- Al2GaP3 in No. 21: PET-OMAD-S (machine-learned potential) K0 81 GPa
- AlGaNP in No. 9: DFT-HSE06 ΔEf -0.7 eV per atom
- Pt5PdCo2 in No. 139, -1.2% uniaxial strain along [001]: DFT-r2SCAN (remark: without LO-TO splitting) highest Γ-point phonon frequency 240 cm-1
- two-layer pseudowollastonite (CaSiO3) in C2/c, +1.2% uniaxial strain along [001]: vdW-DF3-opt2 computed direct band gap 4.742 eV
- Au4Zn3Ca in No. 123: BEEF-vdW near-Fermi-level density of states (DOS, window half-width ≈ 0.2 eV) 0.323 states/eV per atom
- InCdMgKSe2S2 in No. 5: r²SCAN+D3(BJ) static εr 8
- ZnAgGaPt in No. 99: DFT-PBEsol computed band gap 0.0 eV
- scandium oxyorthosilicate in No. 141: DFT-PBEsol direction-averaged n(0) 1.947, optical anisotropy Δn (ne − no) -0.071; vs expt.: Sc2SiO5 (monoclinic C2/c): refractive index = 1.86 (single crystal, greatest principal value)
- MgCaBa in No. 107, +1% biaxial strain in the (110) plane: WC (remark: doubtful: it relaxed to a cell whose proportions differ from the given one's by over 8%) cell volume per atom 39 Å³ per atom
- Sc2BiO2 in I4/mmm: DFT-r2SCAN near-Fermi-level density of states (DOS, window half-width ≈ 0.4 eV) 0.118 states/eV per atom
- CaLaPdAg in Amm2: DFT-PBEsol K0 56 GPa
- ordered Mg0.5Cd0.5O in No. 166, +2.4% biaxial strain in the (0001) plane: PET-OMAD-S (machine-learned potential) cell volume per atom 11 Å³ per atom
- Ba2YZrO6 in C2/m: GAM cell volume per atom 16 Å³ per atom
- CoBaS2O8 in No. 12: PBEsol+DMFT computed band gap 4.3 eV
- potassium indium tungstate in No. 164: DFT-PBEsol orientationally averaged electronic relative permittivity εr,∞ 2.962, direction-averaged n(0) 1.721, optical anisotropy Δn (ne − no) -0.044
- C2F6O3 in No. 2, at 3 GPa: PET-OMat-S+D3(BJ) (machine-learned potential) lowest optical-branch frequency at the BZ center (negative for an imaginary mode) 54.47 cm-1
- InZnRbBr6 in No. 149: PET-OMAD-S (machine-learned potential) elastic stiffness constant C44 5.98 GPa, Poisson's ratio from the Hill-averaged bulk and shear moduli 0.311, speed of sound (longitudinal, polycrystalline) 2.511 km/s, transverse sound velocity vt of the polycrystalline aggregate 1.316 km/s, elastic Debye temperature θD 135.0 K
- Sc2CuAgSe4 in No. 121, -0.75% uniaxial strain along [001]: DFT-HSE06 computed band gap 2.3 eV
- InVTa in No. 74: DFT-PBEsol near-Fermi-level density of states (DOS, window half-width ≈ 0.2 eV) 0.840 states/eV per atom, G_VRH 75.11 GPa, Hill-averaged Young's modulus 196.3 GPa, Poisson's ratio from the Hill-averaged bulk and shear moduli 0.307, speed of sound (longitudinal, polycrystalline) 4.885 km/s, transverse sound velocity vt of the polycrystalline aggregate 2.579 km/s
- Pd2WTa in No. 99: DFT-PBEsol near-Fermi-level density of states (DOS, window half-width ≈ 0.2 eV) 1.070 states/eV per atom, Fermi velocity averaged over the Fermi surface 2.695 10⁵ m/s
- Au2CuAsSe4 in No. 121: DFT-PBEsol ΔEf 0.0 eV per atom
- ordered In0.25Ga0.75P0.25As0.75 in No. 25: GW (G0W0 from HSE06) computed band gap 1.5 eV
- Zr3La in No. 187: DFT-PBEsol near-Fermi-level density of states (DOS, window half-width ≈ 0.2 eV) 1.125 states/eV per atom, Fermi velocity averaged over the Fermi surface 2.810 10⁵ m/s, G_VRH 24.52 GPa, Hill-averaged Young's modulus 65.94 GPa, elastic stiffness constant C11 119.2 GPa, elastic stiffness constant C12 46.06 GPa
- gamma-tellurium dioxide, -1.2% uniaxial strain along [100]: DFT-PBEsol cell volume per atom 15 Å³ per atom; vs expt.: unstrained TeO2 (P212121): volume = 15.23 Å³/atom (diffraction)
- orthorhombic tin monoselenide in No. 62, +1.6% uniaxial strain along [100]: DFT (LDA) cell volume per atom 26 Å³ per atom; vs expt.: unstrained SnSe (Fm-3m): volume = 27.27 Å³/atom (diffraction)
- LiBaBO3 in C2/m: RPA@r²SCAN ΔEf -2.8 eV per atom
- tetragonal germanium phosphide in No. 107: DFT-PBEsol cell volume per atom 18 Å³ per atom; vs expt.: GeP (C2/m): volume = 20.75 Å³/atom (90 K, diffraction)
- CdRb2I3Cl in No. 71: DFT-r2SCAN cell volume per atom 41 Å³ per atom
- thortveitite-type lutetium pyrosilicate: r²SCAN+D3(BJ) computed band gap 5.3 eV; vs expt.: optical gap = 7.15 eV (10 K, exciton peak in synchrotron VUV luminescence excitation)
- Bi2OSe2 in No. 12: rVV10 harmonic mean of the directional hole effective masses 1.373 mₑ, G_VRH 11.65 GPa, Hill-averaged Young's modulus 30.78 GPa, Poisson's ratio from the Hill-averaged bulk and shear moduli 0.322
- Sc4O in Pm-3m: DFT-HSE06 computed band gap 0.0 eV
- NbMo in Amm2: BEEF-vdW cell volume per atom 17 Å³ per atom